Simulation summary

Compound, Space group, Case, experimental value, Method, Computed smallest direct gap [eV]
ordered Ge0.5Sn0.5O2(001) surface, "P21/c, No. 14", 5.1 Å film, -, HSE06@PBE, 2.648
α-cristobalite silicon dioxide(001) surface, "P41212, No. 92", 7.1 Å film, "bulk SiO2 (P42/mnm): optical gap 8.75 eV (single crystal, 290 K, optical absorption threshold)", HSE06@PBE, 5.443
vacancy-ordered double perovskite cesium hexachlorotellurate(111) surface, "Fm-3m, No. 225", 6.0 Å film, -, HSE06@PBE, 3.829
Bi2Sb2Se3Te3, "Cm, No. 8", -, -, HSE06@PBE, 0.186
lanthanum yttrium sulfide(11-20) surface, "P3m1, No. 156", 6.7 Å film, bulk LaYS3 (P21/m): band gap 2.0 eV (at an unstated temperature), PBEsol, 2.176
ordered Cd0.5Zn0.5Te, "R3m, No. 160", -, -, PBE, 0.616
chalcopyrite In0.5Ga0.5P(110) surface, "I-42d, No. 122", 4.0 Å film, "bulk In0.5Ga0.5P (alloy, F-43m): band gap 1.9 eV (298 K, direct, random alloy (disordered Ga/In))", HSE06@PBE, 2.735
indium monotelluride(101) surface, "I4/mcm, No. 140", 5.4 Å film, "bulk InTe (tetragonal TlSe-type, I4/mcm): band gap 0.4 eV (77 K, scanning tunnelling spectroscopy)", WC, 0.556
2H-gallium(II) sulfide, -, "nanosheet, 3 layers", bulk GaS (P63/mmc): smallest direct gap 2.92 eV (modulated reflectance at room temperature), r2SCAN+D3(BJ), 2.440
skippenite (Bi2Se2Te), "R-3m, No. 166", "nanosheet, 2 layers", "bulk Bi2Se2Te (alloy, R-3m): band gap 0.25 eV (ARPES at 10-80 K)", PBE0@PBE, 1.713
TiGe2O6, C2, -, -, PBEsol, 4.223
dicesium trisulfide, "Cmc21, No. 36", -, -, LDA, 1.204
zinc tungstate, "C2/c, No. 15", "nanosheet, 2 layers", -, r2SCAN+rVV10, 4.063
ordered Sn0.5Ge0.5S2, "P2/m, No. 10", -, -, LDA, 0.934
Janus SnSSe, -, "nanosheet, 4 layers", -, PBE0@PBE, 2.186
cinnabar (HgS), P3221, "(10-10) surface, 11.9 Å film", bulk HgS (P3121): band gap 2.0 eV (red form), optB86b-vdW, 1.579